| Compound | Space group | Case | Method | Result | measured |
|---|---|---|---|---|---|
| iodine trichloride | P-1 | start: r²SCAN | GW (G₀W₀@r2SCAN) | calculated energy gap 3.7 eV | - |
| LaRhZn2 | Pnma | ISPIN = 1 | r2SCAN | atomic volume 20 Å³ per atom | - |
| Ca4BiBr5 | C2/m | - | r2SCAN | net magnetization 0.0 μB per atom | - |
| Mg2Ge3O6(OH)4 | P1 | - | r2SCAN | density 4.58 g/cm3; energy above the lowest-energy combination of other phases 19 meV atom⁻¹; cohesive energy E_c 4.62 eV/atom | - |
| Pb2InBr5 | I4/mcm | gap: HSE06, wavelength: 589, thickness: 500 | r2SCAN+rVV10 with independent particles and HSE06's gap | high-frequency dielectric constant ε_∞ in the independent-particle approximation 5.81 | - |
| sodium ditelluride | P63/mmc | - | r2SCAN+rVV10 | density 4.00 g/cm3; energy above the lowest-energy combination of other phases 18 meV atom⁻¹; cohesive energy E_c 2.65 eV/atom | - |
| TiOsGe | Ima2 | - | r2SCAN | heat of formation -0.6 eV/atom | - |
| La3Ir9Pb2B4 | C2/m | no spin | r2SCAN | density 14.60 g/cm3; cohesive energy E_c 6.51 eV/atom; electronic density of states at the Fermi level N(E_F) 0.32 per eV per atom | - |
| TlPdF3 | Pm-3m | spins: c | HSE06 with spin-orbit coupling | E_g (HSE06+SOC) 3.40 eV; signed inversion gap at the HSE06 level (positive if normal, negative if inverted) 3.58 eV | - |
| plumboselite (Pb3O2(SeO3)) | - | - | PBE | heat of formation -1.1 eV/atom | - |
| TcMnAs | Ama2 | - | r2SCAN | density 8.52 g/cm3; cohesive energy E_c 4.42 eV/atom; electronic density of states at the Fermi level N(E_F) 0.449 per eV per atom | - |
| SrCa2TeO6 | P-1 | - | r2SCAN | heat of formation -2.6 eV/atom | - |
| Ra2AcSbO6 | R-3 | - | r2SCAN | density 8.60 g/cm3; energy above the lowest-energy combination of other phases -69 meV atom⁻¹; cohesive energy E_c 5.37 eV/atom | - |
| Th2Pt2In | P4/mbm | - | r2SCAN | compression modulus 123 GPa | - |
| LiTaRhIn | F-43m | - | r2SCAN | atomic volume 16 Å³ per atom | - |
| SrCa2WO6 | P-1 | - | r2SCAN | heat of formation -3.0 eV/atom | - |
| BaMg2As2 | I4/mmm | - | r2SCAN+rVV10 | Debye-averaged speed of sound 2.58 km s⁻¹; maximum sound velocity over all directions 5.00 km s⁻¹; minimum acoustic velocity v_min over all propagation directions 1.79 km s⁻¹; longitudinal acoustic impedance of the polycrystalline aggregate 18.6 MRayl; Cahill–Watson–Pohl κ_L,min at room temperature 0.55 W m-1 K-1 | - |
| Li3N | P6/mmm | - | the RPA on formation and cohesion (on PBE's orbitals) | E_f (RPA) -0.43 eV/atom; RPA cohesive energy 2.74 eV/atom | formation enthalpy -170 kJ/mol (by oxide melt drop solution calorimetry) |
| Li2BaRh2 | I4/mmm | - | r2SCAN | atomic volume 20 Å³ per atom | - |
| K2MnVO4 | Pc | - | r2SCAN+U | density 3.16 g/cm3; energy above the lowest-energy combination of other phases 74 meV atom⁻¹ | - |
| Na2PtH4 | P4/mmm | - | HSE06 | atomic volume 13 Å³ per atom | Na2PtH4 (I4/mmm): volume 13.49 Å³/atom (diffraction) |
| Ta5Ge3 | I4/mcm | - | r2SCAN | atomic volume 16 Å³ per atom | - |
| KFe2S2 | I4/mmm | - | LDA | density 4.51 g/cm3; electronic density of states at the Fermi level N(E_F) 0.32 per eV per atom | - |
| Ca6Ti6GeF40 | P1 | - | r2SCAN+U | density 2.65 g/cm3; energy above the lowest-energy combination of other phases 2 meV atom⁻¹ | - |